First-principles data

Within GGA-PBEsol, tetragonal dimolybdenum boride (uniaxially strained by -0.5% along [001]) is found to have a V/N of 11.9 Å³/atom. Experimentally, unstrained Mo2B (I4/mcm) has a volume of 12.15 Å³/atom (diffraction).